Calculated properties

| crystal | space group | method | result | experimental value |
|---|---|---|---|---|
| BiAl3S3 | R3m, No. 160 | HSE06 hybrid DFT | theoretical direct gap E$_g$^dir 1.85 eV; theoretical band gap including spin-orbit coupling 1.48 eV | - |
| Ba$_2$Si$_3$O$_6$(TeO$_3$)$_2$ | P2$_1$3 | HSE06 hybrid DFT | theoretical direct gap E$_g$^dir 5.00 eV; theoretical band gap including spin-orbit coupling 4.78 eV | - |
| Bi4WO8Te | Ima2 | r2SCAN meta-GGA | theoretical direct gap E$_g$^dir 1.45 eV | - |
| Cr$_5$O$_{12}$ | R$\bar{3}$ | r2SCAN+U | theoretical direct gap E$_g$^dir 1.94 eV | - |
| ZnBeSi2N4 | I-4 | r2SCAN meta-GGA | theoretical direct gap E$_g$^dir 4.24 eV | - |
| Bi$_3$SbTe$_6$ | P2$_1$/m | HSE06 hybrid DFT | theoretical direct gap E$_g$^dir 1.00 eV | - |
| SbO2 | Pna21 | HSE06 hybrid DFT | theoretical direct gap E$_g$^dir 3.32 eV | band gap = 3.26 eV (powder, UV-vis absorption at room temperature) |
| Li$_2$BeGeS$_4$ | I$\bar{4}$2m | HSE06 hybrid DFT | theoretical direct gap E$_g$^dir 3.04 eV; theoretical band gap including spin-orbit coupling 3.00 eV | - |
| CsNbWTe$_4$ | Pbcm | HSE06 hybrid DFT | theoretical direct gap E$_g$^dir 1.25 eV; ρ 6.69 g cm⁻³; energy relative to the most stable decomposition products 29 meV/atom | - |
| K$_5$Na$_2$LiSi$_8$ | P2$_1$ | HSE06 hybrid DFT | theoretical direct gap E$_g$^dir 2.03 eV | - |
| chalcopyrite BeSnAs$_2$ | - | HSE06 hybrid DFT | theoretical direct gap E$_g$^dir 1.53 eV; theoretical band gap including spin-orbit coupling 1.21 eV; ρ 5.22 g cm⁻³; energy relative to the most stable decomposition products -63 meV/atom | - |
| La3BeTiTe3S4 | P63 | HSE06 hybrid DFT | theoretical direct gap E$_g$^dir 1.44 eV; theoretical band gap including spin-orbit coupling 1.39 eV | - |